formula  space group  case  functional  remark  calculated band gap E_g [eV]  experimental value
Ru9Pt  P-6m2, no. 187  under an applied pressure of 3 GPa  DFT-r2SCAN  -  0.00  -
MoPtSe4  P-6m2, no. 187  -  SCAN  -  0.00  -
InGaNAs  R3m  +2.4% biaxial strain in the (0001) plane  AM05  -  0.00  -
In2TlScBr6  Fm-3m  at 8 GPa  r2SCAN+rVV10  -  1.22  -
SnO  -  sheet  PBE+D3  -  2.97  -
ordered MoS0.25Se1.75  P3m1, no. 156  biaxial ε_∥ = -0.5%, (0001) plane  HSE06@PBE  -  1.04  -
Ti4In2CO  P-3m1, no. 164  biaxial ε_∥ = -1%, (0001) plane  DFT (LDA)  -  0.00  -
YScIn2Al2N6  P3m1, no. 156  under uniaxial strain of +1% in the [0001] direction  DFT-r2SCAN  -  1.86  -
ordered PbS0.5Se0.5  P3m1, no. 156  -  PBEsol0  -  2.22  PbS0.5Se0.5 (alloy, Fm-3m): band gap = 0.33 eV (300 K)
wurtzite gallium nitride  P6_3mc, no. 186  -  PBEsol0  -  3.68  band gap = 3.42 eV (wurtzite, 300 K)
HfZr2S3Se3  P3m1  -3% uniaxial strain along [11-20]  GW (G₀W₀@PBE)  -  0.94  -
ordered Hf0.25Ti0.75O2  Immm, no. 71  (001) biaxial strain, ε_∥ = +2.25%, ε_⊥ = 0  GFN1-xTB (tight binding)  -  1.48  -
Mo4SSeTe6  P3m1  -1.6% biaxial strain in the (0001) plane  DFT (LDA)  doubtful: the gap is so narrow that the bands may be crossed or inverted  0.09  -
SnCSi2Te8  P3m1  -  DFT (LDA)  -  0.00  -
cubic aluminum phosphide  -  -4.5% [110] uniaxial strain, lateral dimensions fixed  GW (G₀W₀@PBE)  -  1.93  unstrained AlP (zincblende, F-43m): band gap = 2.4 eV (indirect)
TaC  P63mc  on the lattice of TaN  DFT-r2SCAN  -  0.00  -
Cu2PbSnTe4  I-4, no. 82  -  HSEsol  -  0.00  -
Rh3Ge2Se2  R-3m, no. 166  lattice fixed to that of Rh3Pb2Se2  DFT-r2SCAN  -  0.00  -
LiAuF6  R-3  +1.6% biaxial strain in the (0001) plane  GW (G₀W₀@PBE)  -  5.48  -
silica  Cc, no. 9  under uniaxial strain of -3% in the [100] direction  DFT-r2SCAN  -  6.27  unstrained SiO2 (phase not stated): band gap = 9.0 eV (indirect)
Mn2AuZn  P4/mmm, no. 123  -  DFT-r2SCAN  -  0.00  -
NaCoCl3  Cmcm  +1.6% biaxial strain in the (001) plane, other dimensions held  DFT-PBE  doubtful: the gap is so narrow that the bands may be crossed or inverted  0.13  -
vanadium diselenide  -  2D sheet, lattice fixed to that of VS2  PW91  -  0.00  -
ScVSi2  Pmn2_1, no. 31  -  PW91  -  0.00  -
K2TeOF4  Cmcm, no. 63  under an applied pressure of 1.5 GPa  HSE06@PBE  -  6.50  -
Na2SrSnO4  P-6m2, no. 187  under uniaxial strain of -1.6% in the [0001] direction  HSE06@PBE  -  1.65  -
WMoS2Se2  P-3m1, no. 164  +1% [1-100] uniaxial strain, lateral dimensions fixed  DFT (LDA)  -  0.35  WMoS2Se2 (alloy, P63/mmc): optical gap = 1.74 eV (nanostructure, UV-Vis absorbance)
AlB3P4  P-6m2, no. 187  -  DFT (LDA)  -  0.39  -
petedunnite (CaZnSi2O6)  C2/c  -  PBE0@PBE  -  7.24  -
ordered Sn0.1Si0.4Ge0.5  I-4m2, no. 119  (001) biaxial strain, ε_∥ = -3.6%, ε_⊥ = 0  DFT-HSE06  doubtful: the step to a band edge, which was taken from another method's bands, may not hold here  0.69  -
Pb2SnTiO6  P4/mmm, no. 123  -  DFT-HSE06  -  3.04  -
Cu2TaNbO6  R3, no. 146  -  DFT-HSE06  -  1.72  -